Simulation summary

[optB86b-vdW] LaNbO4 in P-4m2: theoretical E_g = 1.35 eV [measured: LaNbO4 (monoclinic fergusonite, C2/c): band gap = 4.35 eV (powder, UV-vis diffuse reflectance)]
[HSE06@PBE] gallium aluminum oxide (GaAlO3) in Cm, no. 8, under uniaxial strain of -1.5% in the [001] direction: theoretical E_g = 5.03 eV [measured: GaAlO3 (alloy, R-3c): band gap = 6.45 eV (film, XPS energy-loss onset)]